First-principles data

- Be₁₀B₃C₂ in I4/mmm: r²SCAN shear modulus 154.9 GPa, Young's modulus 355 GPa
- KEu₂InSe₄ in Cmmm: r²SCAN+rVV10 volume 28.0 Å³ per atom
- KIBr₂ in Pa3̄: r²SCAN volume 38.1 Å³ per atom
- double perovskite strontium yttrium tantalate: HSE formation energy -3.29 eV per atom
- Li₂Fe₄S₇ in P1, compare: mixture: GGA-PBEsol volume in PBEsol 18.42 Å³ per atom, formation energy in PBEsol -0.500 eV per atom, largest moment on an atom in PBEsol 2.68 μB
- Mn2As2O7 in C2/m: r²SCAN+U largest atomic moment 4.24 μB, magnetisation 0.00 T, lead of parallel spins over the best other order -4 meV per magnetic atom
- CrClF in Pmmn: GGA-PBE formation energy -1.54 eV per atom
- Ba₂LaNbO₆ in C2/m: r²SCAN shear modulus 42 GPa, Young's modulus 114 GPa
- Rb₂SrBr₄ in I4/mmm: HSE calculated band gap 5.11 eV
- ZnTeO3 in Pbca: r²SCAN calculated band gap 4.01 eV
- Mo4H3 in P3m1: r²SCAN magnetic moment 0.00 μB per atom
- Ag₂Fe₃O₂F₇ in Ima2: r²SCAN+U formation energy -1.99 eV per atom
- Co₂PoI₅ in P1: r²SCAN+rVV10 volume 30.6 Å³ per atom
- L12-ordered CoNi₃: r²SCAN largest atomic moment 1.95 μB, magnetisation 1.12 T, size of the spin polarisation at Fermi level 77 %, lead of parallel spins over the best other order 82.7 meV per magnetic atom; vs experiment: CoNi3 (alloy, Fm-3m): ordered moment 1.9 μB (for Co, neutron diffuse scattering); CoNi3 (Fm-3m): saturation moment per atom 0.9 μB (extrapolated to 0 K and infinite field, magnetic induction)
- RbMnCoH₆ in Imma, transition: Curie: r²SCAN linear response Curie-Weiss temperature by linear response -10 K, magnon bandwidth by linear response 1616 meV, spin-wave stiffness by linear response 114 meV Å²
- La₃TlN in Pm3̄m: GGA-PBE density 7.76 g/cm³, energy above competing phases -127 meV/atom, cohesive energy 4.82 eV/atom, states at Fermi level 0.52 per eV per atom
- Mn₂Ni₆H in Fm3̄m: r²SCAN volume 10.2 Å³ per atom
- ZrNI in P4/nmm: r²SCAN+D3 formation energy -1.59 eV per atom
- MnFe₂OsPt₂ in P4/mmm: GGA-PBE formation energy -0.17 eV per atom
- Li₂W₃O₁₀ in C2: GGA-PBE volume 31.3 Å³ per atom
- GeHCl3 in Pnma: r²SCAN+D4 density 2.42 g/cm³, energy above competing phases -6 meV/atom
- K3Mn2Sb3O12 in P1: r²SCAN+U largest atomic moment 4.16 μB, magnetisation 0.00 T, lead of parallel spins over the best other order -4 meV per magnetic atom
- AuTiF₆ in Cmmm: r²SCAN formation energy -2.57 eV per atom
- CuMnF₄ in P1: r²SCAN+U density 4.31 g/cm³, energy above competing phases 35 meV/atom
- Tl₄(SeO₃)(SeO₄) in Cm: PBEsol, on the structure from r²SCAN+rVV10 electronic permittivity in PBEsol 4.75
- BiAu3I6 in R3: r²SCAN+rVV10 formation energy -0.17 eV per atom
- NiB₂S₂ in P6̄m2, spin-paired calculation: GGA-PBE formation energy -0.11 eV per atom
- zinc-blende boron monophosphide in F4̄3m: GGA-PBE shear modulus 162 GPa, Young's modulus 364 GPa; vs experiment: shear modulus 136 GPa, Young's modulus 324 GPa
- KAgTe in P6₃/mmc: HSEsol volume 31.1 Å³ per atom
- Ta6OsSi2 in C2/c: GGA-PBE volume 16.8 Å³ per atom
- KPd₂H₂ in C2/m: r²SCAN volume 16.1 Å³ per atom
- RaFeO₃ in C2/m: r²SCAN+U largest atomic moment 1.82 μB, magnetisation 0.00 T, lead of parallel spins over the best other order -29 meV per magnetic atom